Calculated properties

[r2SCAN meta-GGA] NbNiSi (Imma): calculated band gap = 0.00 eV
[DFT-LDA] C4N5S3 (P-1), +2% biaxial strain in the (100) plane: calculated band gap = 0.00 eV
[r2SCAN meta-GGA] Zr2Ir2GaAl (P-6m2): calculated band gap = 0.00 eV
[HSE06 hybrid DFT] delafossite CuGaO2 (R-3m), -0.75% uniaxial strain along [11-20]: calculated band gap = 2.43 eV [observed: unstrained CuGaO2 (R-3m): band gap = 2.55 eV (powder, optical absorption)]
[TPSSh] ordered ZnSe0.125Te0.875 (Pmm2), +1.2% shear strain between [100] and [001]: calculated band gap = 1.77 eV
[HSE06 hybrid DFT] AlIn2N2P (P3m1), +3.38% shear strain between [11-20] and [1-100]: calculated band gap = 0.00 eV
[r2SCAN+D3(BJ)] C4H8N2O4 (C2/m), at 8 GPa: calculated band gap = 3.37 eV
[SCAN+rVV10] Ag2Sn3PbAs6 (silver tin lead arsenide) (P1): calculated band gap = 0.00 eV
[HSE06 hybrid DFT] Y4OTe5 (C2/m): calculated band gap = 0.34 eV
[DFT-LDA] Y3Si2C2 (I4/mmm), on the lattice of U3Si2C2: calculated band gap = 0.00 eV
[DFT (PBEsol)] Co9ZnGa2 (P4/mmm), at 8 GPa: calculated band gap = 0.00 eV
[HSE06 hybrid DFT] BaYFe4P4 (P4/mmm), at 3 GPa: calculated band gap = 0.00 eV
[HSE06 hybrid DFT] Cu3Au-type PtCu3, +3% uniaxial strain along [110]: calculated band gap = 0.00 eV [observed: unstrained PtCu3 (ordered L1_2, Pm-3m): band gap = 0 eV (metallic, no gap)]
[PBEsol+DMFT] Ta3Ru intermetallic (Pm-3n): calculated band gap = 0.00 eV
[PBEsol+DMFT] Ba2TiNbO6 (barium titanium niobium oxide) (P4/mmm): calculated band gap = 0.00 eV
[HSE06 hybrid DFT] Nb4GaC2 (niobium gallium carbide) (R-3m), -2% uniaxial strain along [11-20]: calculated band gap = 0.00 eV
[HLE17] K5HBr4 (R-3m): calculated band gap = 4.64 eV
[rSCAN] ZrTiTe4 (P2/m), +2% uniaxial strain along [001]: calculated band gap = 0.00 eV
[SCAN] Zr3Cu4SiGe (P-6): calculated band gap = 0.00 eV
[HSE06 hybrid DFT] CuAl5Se8 (copper aluminum selenide) (F-43m): calculated band gap = 1.62 eV
[HISS] Mg2Sc2Pd3Pt9 (I4/mmm): calculated band gap = 0.00 eV
[HSE06 hybrid DFT] B1 niobium carbide, -1.6% biaxial strain in the (110) plane: calculated band gap = 0.00 eV [observed: unstrained NbC (Fm-3m): band gap = 0 eV (a metal, no gap)]
[PBEsol+DMFT] Fe2Si (P-3m1), +1% biaxial strain in the (0001) plane, other dimensions held: calculated band gap = 0.00 eV
[HSE12s] Ni3Sn-type Ni3In: calculated band gap = 0.00 eV [observed: band gap = 0 eV (a metal, no gap)]
[r2SCAN meta-GGA] CaRhN (calcium rhodium nitride) (P42/mmc): calculated band gap = 0.00 eV
[HSE12s+SOC] LaAuZn (Pnma): calculated band gap = 0.00 eV
[HSE06 hybrid DFT] Cd5Se3Te2 (C2/m), at 1.5 GPa: calculated band gap = 0.00 eV [observed: CdSe0.6Te0.4 (hexagonal, P63mc): band gap = 1.55 eV (film, optical absorption)]
[DFT-LDA] Cd3ZnS3Te (P3m1), +2% uniaxial strain along [11-20]: calculated band gap = 0.00 eV
[HSE06 hybrid DFT] MgScAu (P-62m): calculated band gap = 0.00 eV
[HISS] Cr7Ge (chromium germanide) (Pm-3), -2% biaxial strain in the (111) plane: calculated band gap = 0.00 eV
[r2SCAN+rVV10] CaScSb2 (I4/mmm): calculated band gap = 0.00 eV
[HSE06 hybrid DFT] W2Pt4Ni3 intermetallic (C2/m), +2.4% uniaxial strain along [100]: calculated band gap = 0.00 eV